How well do first-principles methods describe C14H18Cl2N2 (C2)?

Volume. Calculations give 9.39 Å³/atom with r2SCAN+rVV10. Measurements give 9.82 Å³/atom (100 K, diffraction).